At the PET-OMat-S (machine-learned potential) level, Nb3Bi in Pm-3n shows a polycrystalline P-wave velocity of 4.343 km/s, a polycrystalline transverse sound velocity of 1.907 km/s and a Debye temperature (elastic) of 237.5 K.

According to PET-OMat-S (machine-learned potential), In$_4$SbAsP$_2$ in P$\bar{4}$2m has a polycrystalline P-wave velocity of 4.070 km/s, a polycrystalline transverse sound velocity of 2.280 km/s and a Debye temperature (elastic) of 244.1 K.

According to DFT-LDA, cubic BaZrO3 in Pm-3m has a polycrystalline P-wave velocity of 6.988 km/s, a polycrystalline transverse sound velocity of 4.039 km/s and a Debye temperature (elastic) of 551.3 K. Experiment gives it a Debye temperature of 544 K (from elastic constants, ultrasonic pulse echo).

At the PET-OMAD-S+D3(BJ) (machine-learned potential) level, In6As3Sb2P in P31m shows a polycrystalline P-wave velocity of 3.837 km/s, a polycrystalline transverse sound velocity of 1.962 km/s and a Debye temperature (elastic) of 213.7 K.

According to DFT (PBE), Na$_2$Li$_4$MnCl$_8$ in I4/mmm has a polycrystalline P-wave velocity of 4.304 km/s, a polycrystalline transverse sound velocity of 2.380 km/s and a Debye temperature (elastic) of 287.4 K.

At the DFT (PBEsol) level, Cs$_3$RbCl$_4$ in Im$\bar{3}$m shows a polycrystalline P-wave velocity of 2.918 km/s, a polycrystalline transverse sound velocity of 1.671 km/s and a Debye temperature (elastic) of 172.6 K.

At the DFT (PBEsol) level, zinc-blende HgTe shows a polycrystalline P-wave velocity of 2.779 km/s, a polycrystalline transverse sound velocity of 1.337 km/s and a Debye temperature (elastic) of 137.4 K. In experiments on it, the longitudinal speed of sound is 2.76 km/s (298 K) and the Debye temperature is 148 K (zincblende, calorimetric, low-temperature limit).

According to GFN1-xTB (tight binding), Sn$_3$SiGe$_2$ in Imm2 has a polycrystalline P-wave velocity of 4.212 km/s, a polycrystalline transverse sound velocity of 1.977 km/s and a Debye temperature (elastic) of 217.8 K.

According to CHGNet 0.3.0 (machine-learned potential), InP has a polycrystalline P-wave velocity of 3.783 km/s, a polycrystalline transverse sound velocity of 1.861 km/s and a Debye temperature (elastic) of 208.9 K. When InP (F-43m) is measured, the longitudinal speed of sound is 5.13 km/s, the transverse speed of sound is 3.103 km/s (zincblende, 300 K, one of two shear modes) and the Debye temperature is 321 K (zincblende, 300 K).

At the PET-OMat-S (machine-learned potential) level, HfCoSi in F$\bar{4}$3m shows a polycrystalline P-wave velocity of 4.905 km/s, a polycrystalline transverse sound velocity of 2.491 km/s and a Debye temperature (elastic) of 329.1 K.

According to rigid-ion Morse (force field), cubic SrSnO$_3$ in Pm$\bar{3}$m has a polycrystalline P-wave velocity of 6.671 km/s, a polycrystalline transverse sound velocity of 3.849 km/s and a Debye temperature (elastic) of 534.9 K.

According to DFT (r2SCAN), Ge5C3 in P-43m has a polycrystalline P-wave velocity of 6.989 km/s, a polycrystalline transverse sound velocity of 4.330 km/s and a Debye temperature (elastic) of 584.7 K.

According to PET-MAD-S 1.6 (machine-learned potential), Y$_4$P$_2$Se$_3$ in P$\bar{4}$3m has a polycrystalline P-wave velocity of 3.838 km/s, a polycrystalline transverse sound velocity of 1.258 km/s and a Debye temperature (elastic) of 134.2 K.

At the DFT (PBE) level, Sc$_3$AlGa$_2$N$_6$ in C2/m shows a polycrystalline P-wave velocity of 8.306 km/s, a polycrystalline transverse sound velocity of 4.623 km/s and a Debye temperature (elastic) of 701.4 K.

At the MACE-MPA-0+D3(BJ) (machine-learned potential) level, InGa$_2$AlP$_3$Sb in Pm shows a polycrystalline P-wave velocity of 5.011 km/s, a polycrystalline transverse sound velocity of 2.568 km/s and a Debye temperature (elastic) of 299.6 K.

At the DFT (PBEsol) level, cubic antiperovskite Sr$_3$PbO (remark: doubtful) shows a polycrystalline P-wave velocity of 3.947 km/s, a polycrystalline transverse sound velocity of 2.417 km/s and a Debye temperature (elastic) of 265.1 K.